DFT results

With PBE0, we obtain for M-YTaO4 [C2/c, no. 15] (+1% uniaxial strain along [100]) a theoretical band gap of 6.55 eV. Experimentally, unstrained YTaO4 (C2/c) has a band gap of 5.0 eV (transmittance).
With HSE06 hybrid DFT, we obtain for CsCdSb [P6_3/mmc, no. 194] a theoretical band gap of 0.63 eV.
With HSE06 hybrid DFT, we obtain for KRhSe2 [R3m, no. 160] a theoretical band gap of 1.77 eV.
Calculations on BeZnS2 [P3m1, no. 156] (-1% uniaxial strain along [1-100]) with HSE06 hybrid DFT yield a theoretical band gap of 4.09 eV.